Calculated properties

HSE gives rhombohedral ordered Mg0.4Hg0.4Zn0.2Se [R3m] a computed VBM–CBM gap of 0.9 eV.
HSE06+D3(BJ) gives monoclinic Cu2CdSnO4 [C2] a highest spin moment of any atom of 0.691 Bohr magnetons.
optPBE-vdW predicts that orthorhombic TlPbIBr2 [Cmc2_1] (remark: doubtful) has a mh* (harmonic average over directions) of 0.833 m0.
TM gives trigonal In3BN2P2 [P3m1] (under an applied pressure of 1.5 GPa) a cell volume per atom of 17 Å^3/atom.
GGA-PBEsol predicts that tetragonal Sc2LiCu2 [I4/mmm] has a D(E) averaged from about 0.2 eV below to about 0.2 eV above EF of 0.502 states/eV per atom, a G_Hill of 32.42 GPa, an isotropic Young's modulus in the Voigt–Reuss–Hill (VRH) scheme of 81.62 GPa, an elastic modulus C11 of 96.43 GPa, an elastic modulus C12 of 53.38 GPa and an elastic modulus C13 of 41.07 GPa.
PET-OMat-S (machine-learned potential) predicts that Sc2RuNi [Fm-3m] has a heat of formation of -0.5 eV per atom.
BLYP predicts that monoclinic strontium iron niobate [C2/m] (remark: not the ground state) has a heat of formation of -2.9 eV per atom.
r²SCAN gives SrGaAlS4 [P4/nbm] a cell volume per atom of 24 Å^3/atom.
DFT-LDA gives trigonal Ta3Nb2CrC6 [P3m1] (remark: doubtful: it includes the strain energy of another functional's geometry) a heat of formation of -0.5 eV per atom.
In the lab, unstrained Cu2ZnSnSe4 (I-42m) shows a volume of 22.93 Å³/atom (diffraction). GGA-PBEsol predicts that kesterite copper zinc tin selenide [I-4] (-3% [100] uniaxial strain) has a cell volume per atom of 23 Å^3/atom.
rev-vdW-DF2 gives trigonal Ta2NbS6 [P-31m] a heat of formation of -1.2 eV per atom.
r²SCAN predicts that Sc7P3 [P63mc] has a cell volume per atom of 20 Å^3/atom.
rev-vdW-DF2 predicts that monoclinic C3ClN [P2_1/m] (under an applied pressure of 1.5 GPa) has a cell volume per atom of 15 Å^3/atom.
GGA-PBEsol predicts that Co2NiCu3Sn2 [Pm] (-1% uniaxial strain along [001]) has a magnetic moment of 0.2 μ_B/atom.
r²SCAN gives cesium sodium scandium chloride double perovskite [Fm-3m] (fixed Cs2NaTbCl6 cell) a Poisson's ratio (Voigt–Reuss–Hill average) of 0.223, a speed of sound (longitudinal, polycrystalline) of 3.101 km s⁻¹, a transverse elastic wave velocity in the polycrystal of 1.852 km s⁻¹ and a ΘD (elastic) of 193.7 K.
HSE predicts that C3H6CrN2O6 [P21/m] (-0.75% biaxial strain in the (001) plane) has a computed lowest direct bandgap of 2.872 eV and a mh* (harmonic average over directions) of 4.868 m0.